* SrCsAsSe4 (space group No. 62), (210) surface plane: r²SCAN+rVV10 surface energy σ 0.26 J/m^2
* Ga14Au8K (space group No. 107): r²SCAN+rVV10 atomic volume 19.2 A^3/atom
* Cr7Cs6Te10 (space group No. 38), temperature: 300: Boltzmann equation in r²SCAN (remark: without scattering by spins) lattice thermal conductivity (κxx + κyy + κzz)/3 at 300 K (r2SCAN, BTE) 0.39 W/mK, minimum principal component of κph(300 K) from the BTE at the r²SCAN level 0.25 W/mK, ratio of largest to smallest principal lattice thermal conductivity at 300 K from the phonon Boltzmann equation at the r²SCAN level 1.97
* AgCuAsP3 (space group No. 14): AMSET without the carriers' screening of phonons (r²SCAN's bands fitted to HSE06's, with spin-orbit coupling) AMSET-predicted Seebeck coefficient α at nh = 10¹⁹ cm⁻³ and T = 600 K 392 uV/K, Fröhlich scattering rate for holes in the pristine material at 600 K 25.7 per ps
* ordered Ge0.5Si0.5 (space group No. 4), (201) surface plane: DFT-r2SCAN surface energy σ 1.34 J/m^2
* AuSr2P (space group No. 225): r²SCAN+rVV10 formation energy -1.03 eV/atom
* NaLiMnTe2 (space group P3m1): r²SCAN+rVV10 ρ 4.24 g/cm^3, decomposition energy (negative if stable) -4 meV/atom, cohesive energy 3.18 eV/atom
* GaInSe3 (space group No. 160): r²SCAN+rVV10 compression modulus 37 GPa
* ScZn3 (space group Pm-3m), (211) surface: DFT-r2SCAN surface energy σ 1.21 J/m^2
* tetragonal InTlTe2: DFT-HSE06 calculated direct band gap 1.08 eV, calculated band gap with SOC 0.84 eV; vs observed: band gap 0.86 eV (indirect)
* MoLaO3 (space group No. 63): r²SCAN+U net magnetic moment μ 0.00 Bohr magnetons per atom
* Re6Sr4O19 (space group No. 201): DFT-r2SCAN ρ 7.47 g/cm^3, decomposition energy (negative if stable) 51 meV/atom, cohesive energy 5.85 eV/atom, density of states at the Fermi level 0.26 per eV per atom
* ZrAt2 (space group No. 194): HSE06+D3 calculated direct band gap 1.28 eV, ρ 9.24 g/cm^3, decomposition energy (negative if stable) 21 meV/atom
* Sc2TeSe2 (space group No. 71): HSE06+D3 calculated energy band gap 1.08 eV
* GaAlP2 (space group P-4m2): DFT-HSE06 net magnetic moment μ 0.00 Bohr magnetons per atom
* orthorhombic TaLaO4: DFT-r2SCAN formation energy -3.52 eV/atom
* RuSn3KF3 (space group No. 221): r²SCAN+rVV10 net magnetic moment μ 0.00 Bohr magnetons per atom
* rhombohedral LaAlO3 (space group R-3c): r²SCANh formation energy -3.65 eV/atom; vs observed: formation enthalpy -1801.6 kJ/mol, or -3.7345 eV/atom (perovskite, 298 K)
* Nb3LaS6 (space group No. 182): r²SCAN+rVV10 compression modulus 88 GPa
* LiCuGe2Te3 (space group Cm): r²SCAN, on the structure from HSE06, of the electrons alone, at long wavelengths index of refraction computed with r²SCAN 4.670, birefringence calculated with r²SCAN 0.960
* ZrBiYPbO6 (space group No. 146): DFT-HSE06 calculated direct band gap 4.16 eV
* Sn2CuPt3Hf3NaSb2 (space group No. 160): DFT-HSE06 calculated energy band gap 0.68 eV
* TiRuO4 (space group Cmmm): DFT-r2SCAN ρ 5.59 g/cm^3, decomposition energy (negative if stable) 62 meV/atom, cohesive energy 5.92 eV/atom
* NaMgB4 (space group P6/mmm): DFT-r2SCAN net magnetic moment μ 0.00 Bohr magnetons per atom
* WC-type HfS (space group P-6m2): DFT-r2SCAN root-mean-square Fermi speed ⟨v_F²⟩^(1/2) 3.44 10⁵ m/s, plasma frequency ωp along a 0.93 eV, unscreened plasma frequency along b 0.93 eV, intraband plasma frequency for c-axis polarisation 1.19 eV
* PtTe (space group No. 194): r²SCAN+rVV10 net magnetic moment μ 0.00 Bohr magnetons per atom
* SnTi2Al2GeSiO13 (space group No. 143): DFT-r2SCAN atomic volume 11.4 A^3/atom
* SbAs (space group No. 62): r²SCAN+rVV10 calculated energy band gap 0.00 eV; vs observed: SbAs (R3m): band gap 0 eV (metallic, no gap)
* Lu3InO6 (space group R-3), wavelength: 193, thickness: 1200, diameter: 40, bias: 3, gap: HSE06, bands: semilocal: a photodiode's simulation (drift-diffusion, with HSE06's gap and AMSET on r²SCAN's bands) photodiode cut-off frequency 15.43 GHz, photodiode quantum efficiency (QE) at 193 nm 100 %, η × f_3dB 15.43 GHz, saturation current density J_sat 2132.8 A/cm²
* Sc3Mg2N4 (space group No. 166), spin-orbit: if heavy: phonons alone in r²SCAN, at 300 K intrinsic (phonon-limited) resistivity ρe-ph at T = 300 K (r²SCAN plus SOC correction, if any) 48.15 uOhm cm, electronic mean free path ℓ at T = 300 K from r²SCAN, with any spin–orbit coupling correction included 12.5 nm
* V3TaBi4O16 (space group No. 3): r²SCAN+U net magnetic moment μ 0.00 Bohr magnetons per atom
* BeSiO3 (space group No. 72), temperature: 300, grain: 20: Boltzmann equation in PET-MAD, on a structure that the potential relaxed and DFT didn't coherence (tunnelling) conductivity normalised to total κL at 300 K (BTE, MLIP force constants) 2.06 %, Γ_4ph/Γ_total of heat-carrying modes (300 K, BTE, ML potential) 10.7 %, Λ at κ_cum/κL = 0.5 (MLP-based phonon BTE, 300 K) 80.6 nm, lattice thermal conductivity along the a axis at 300 K from the Boltzmann transport equation with a machine learning interatomic potential 30.59 W/mK, MLIP-BTE κl ∥ b at 300 K 22.26 W/mK, lattice thermal conductivity along the c axis at 300 K (BTE, MLIP) 25.27 W/mK